BaCoSO (Cmcm), (100)-plane biaxial strain: -1%
functional: PBE
cell length a: 4.001 angstrom
unit-cell parameter b: 12.57 angstrom
c-axis lattice parameter: 6.073 angstrom
ρ_calc: 5.315 g cm⁻³
mean nearest-neighbour distance: 2.260 angstrom
minimum distance from Ba to its nearest neighbors: 2.906 angstrom
measured: BaCoSO (Cmcm): a = 3.988, b = 12.755, c = 6.107 Å (X-ray powder diffraction, on the paper's own axes)

In4As3P (P-43m), +1.5% uniaxial strain parallel to [001]
functional: GFN1-xTB (tight binding)
strain energy: 0.575 meV atom⁻¹
uniaxial stress (tension positive): 0.466 GPa

Co3NiSi4 (P21)
functional: PBE
cell length a: 4.453 angstrom
unit-cell parameter b: 4.459 angstrom
c-axis lattice parameter: 8.921 angstrom
ρ_calc: 6.522 g cm⁻³
mean nearest-neighbour distance: 2.333 angstrom
β angle of the conventional unit cell: 90.19 deg

β-BiI
functional: rev-vdW-DF2
effective mass of electrons: 0.17 m₀
measured: electron mass = 0.15 m_e (2.6e+18 carriers per cm³, in the basal plane, Shubnikov-de Haas cyclotron mass)

LiMnF3 (R-3), (11-20) biaxial strain, ε_∥ = -1.5%, ε_⊥ = 0
functional: r²SCAN
mean nearest-neighbour distance: 1.965 angstrom
minimum distance from Li to its nearest neighbors: 1.938 angstrom
largest Li–ligand distance in the first coordination shell: 2.103 angstrom

Mg2AsBr (R3m)
functional: PBE+D3(BJ)
atomic volume: 27.9 Å³/atom

Cd4SeTe3 (P3m1), +1% biaxial strain in the (0001) plane
functional: r²SCAN
effective mass of electrons: 0.10 m₀

Hf5ZrN6 (P-6m2), (11-20)-plane biaxial strain: -1.2%
functional: PBE
cell length a: 3.133 angstrom
c-axis lattice parameter: 16.16 angstrom
ρ_calc: 12.79 g cm⁻³
mean nearest-neighbour distance: 2.243 angstrom
minimum distance from Zr to its nearest neighbors: 2.267 angstrom
largest Zr–ligand distance in the first coordination shell: 2.287 angstrom

ZrTiN (Pmn21)
functional: RPBE
remark: doubtful: it includes the strain energy of another functional's geometry
E_f: -1.12 eV/atom

GeSi5 (P3m1), +1% biaxial strain in the (0001) plane
functional: GFN1-xTB (tight binding)
theoretical bandgap: 0.40 eV

Na2AuAgZn2 (P-6m2)
functional: SevenNet-l3i5 (machine-learned potential)
remark: doubtful: it relaxed to a cell whose proportions differ from the given one's by over 8%; without LO-TO splitting
ω_max(Γ): 234 1/cm

AlBNSb (R3m)
functional: vdW-DF-C09
atomic volume: 14.7 Å³/atom